First-principles data

DFT (PBEsol) gives AgIn2SbTe2 in Cmc2_1, No. 36 a mean atomic volume of 33.9 Å³ per atom.
r2SCAN meta-GGA gives trigonal Na3InCl6 a mean atomic volume of 25.6 Å³ per atom.
r2SCAN meta-GGA gives Cu3Ag3O2 (copper silver oxide) in P1, No. 1 a mean atomic volume of 13.0 Å³ per atom.
r2SCAN meta-GGA predicts that BaTl2MoWO8 in R3m has a mean atomic volume of 18.1 Å³ per atom.
r2SCAN meta-GGA predicts that Sc6Sn2S (scandium tin sulfide) in P-3m1, No. 164 has a mean atomic volume of 22.0 Å³ per atom.
MACE-MPA-0 (machine-learned potential) gives Co3Ag2Cu2 in R3m a mean atomic volume of 13.4 Å³ per atom.
DFT (PBEsol) predicts that CuInS2 in Pnma has a mean atomic volume of 19.2 Å³ per atom. In experiments on CuInS2 (I-42d), the volume is 21.20 Å³/atom (diffraction).
r2SCAN+D3(BJ) predicts that Ta2Nb2SeS11 in Pm has a mean atomic volume of 18.8 Å³ per atom.
DFT (PBEsol) gives Cs2TaBr6 in Fm-3m a mean atomic volume of 33.5 Å³ per atom.
DFT (PBEsol) gives MgCdPt3Si in R3m a mean atomic volume of 16.1 Å³ per atom.
rev-vdW-DF2 predicts that Sn2PtS6 (tin platinum sulfide) in C2/m, No. 12 has a mean atomic volume of 21.5 Å³ per atom.
PET-OMat-S (machine-learned potential) gives chalcopyrite AgAlTe2 a mean atomic volume of 31.5 Å³ per atom. In experiments on it, the volume is 29.31 Å³/atom (diffraction).
r2SCAN meta-GGA predicts that HfCrP (hafnium chromium phosphide) in P-62m, No. 189 has a mean atomic volume of 14.1 Å³ per atom.
r2SCAN meta-GGA predicts that intermetallic HfTi2In in P4/mmm, No. 123 has a mean atomic volume of 19.1 Å³ per atom.
PET-MAD-S 1.6 (machine-learned potential) predicts that Ta2P (tantalum phosphide) in I4/mcm, No. 140 has a mean atomic volume of 15.3 Å³ per atom.
HSE06 hybrid DFT predicts that intermetallic Zr3Co in Cmcm, No. 63 has a mean atomic volume of 19.8 Å³ per atom. In experiments on Zr3Co (Cmcm), the volume is 19.83 Å³/atom (diffraction).